## E-phase TiNiSi, +3% uniaxial strain along [010]
BLYP results
electronic DOS in a window of about ±0.4 eV centered on the Fermi energy: 0.605 states/eV per atom

## Pt6Ge2Si in P-6, -0.8% biaxial strain in the (11-20) plane
AM05 results
electronic DOS in a window of about ±0.2 eV centered on the Fermi energy: 0.203 states/eV per atom

## Ni4MnCu3 in I4/mmm, +0.5% biaxial strain in the (001) plane
MACE-MPA-0 (machine-learned potential) results
E_strained − E_unstrained: 0.303 meV/atom
mean in-plane stress σ_∥ (positive = tensile): 0.818 GPa

## C2 Mg1 O6 Rb2 in R-3m, rhombohedral
PBEsol results
G_Hill: 24.74 GPa
Young's modulus (Voigt–Reuss–Hill average): 64.06 GPa
Voigt-Reuss-Hill Poisson ratio ν_VRH: 0.294
longitudinal wave velocity of the polycrystalline aggregate: 4.823 km/s
transverse wave speed c_T in a polycrystalline solid: 2.603 km/s

## CdSnSb2 in R3m
PBEsol results
electronic DOS in a window of about ±0.2 eV centered on the Fermi energy: 0.217 states/eV per atom
average band velocity magnitude at E_F: 4.665 10⁵ m/s

## As1 Ga3 P1 Sb1 in Imm2, orthorhombic, -0.5% biaxial strain in the (001) plane
PBEsol results
cell volume per atom: 23 A^3/atom

## MnP-type platinum monogermanide in Pnma, orthorhombic
SevenNet-l3i5 (machine-learned potential) results
cell volume per atom: 17 A^3/atom
lab value: volume = 16.08 Å³/atom (diffraction)

## InGa2ScN4 in P3m1, +1% uniaxial strain along [0001], other dimensions held
PBEsol results
E_strained − E_unstrained: 1.103 meV/atom
stress along the uniaxial loading direction (positive for tension): 2.738 GPa